Q: What does SG4 give for Cu2GaAlO4 (space group Pmma)?
A: The volume is 10 Å³ per atom.

Task: estimate the PET-OMAD-S (machine-learned potential) result for MgCoGe (space group P4/nmm) (+1.5% biaxial strain in the (001) plane).
Answer: volume 15 Å³ per atom

Task: estimate the r2SCAN+rVV10 result for CsTlIn2Cl4 (space group P2/m).
Answer: volume 34 Å³ per atom

Q: What does PET-OMAD-S (machine-learned potential) give for Mo2GaC (space group R3m)?
A: The volume is 13 Å³ per atom.

Q: What does HSE06 give for Y4S5Te (space group C2/m)?
A: The volume is 28 Å³ per atom.

Task: estimate the HSE06 result for YScNb2Ge2 (space group P4mm).
Answer: volume 20 Å³ per atom

Q: What does r2SCAN give for AuIn3P2Se2 (space group P-4m2)?
A: The volume is 27 Å³ per atom.

Task: estimate the HSE12 result for Mg2Zr2Li (space group I4/mmm) (remark: doubtful: it relaxed to a cell whose proportions differ from the given one's by over 8%).
Answer: volume 21 Å³ per atom

Task: estimate the LDA+U result for β-V2O5.
Answer: volume 11 Å³ per atom
When V2O5 (Pmmn) is measured, the volume is 12.80 Å³/atom (292 K, diffraction).

Q: What does rVV10 give for SnGeSeTe (space group P21/m)?
A: The volume is 30 Å³ per atom.

Q: What does r2SCAN give for Na2PbGeCl6 (space group R3)?
A: The volume is 29 Å³ per atom.

Task: estimate the PBEsol result for In4Ga2P3As3 (space group P3m1) (at 4 GPa).
Answer: volume 24 Å³ per atom

Task: estimate the r2SCAN+D3(BJ) result for In2Te5 (space group C2/m) (+0.75% uniaxial strain along [010]).
Answer: volume 35 Å³ per atom
Measurements on unstrained In2Te5 (C2/c) find a volume of 35.19 Å³/atom (diffraction).

Q: What does r2SCAN give for Ba5P4 (space group Cmce) (+1.5% biaxial strain in the (001) plane)?
A: The volume is 34 Å³ per atom.
In experiments on unstrained Ba5P4 (Pnma), the volume is 32.10 Å³/atom (diffraction).

Q: What does MACE-MPA-0 (machine-learned potential) give for Zn3SSeTe (space group Cm)?
A: The volume is 24 Å³ per atom.

Task: estimate the MACE-MPA-0 (machine-learned potential) result for AgNi4Sn (space group F-43m).
Answer: volume 13 Å³ per atom